Crystal	Symmetry	Method	Calculated E$_g$ [eV]	observed
As1 Na1 Se2	Cm	HSE06@PBE	1.0	As1 Na1 Se2 (gamma, monoclinic Pc): band gap = 1.87 eV (powder, 300 K, diffuse reflectance)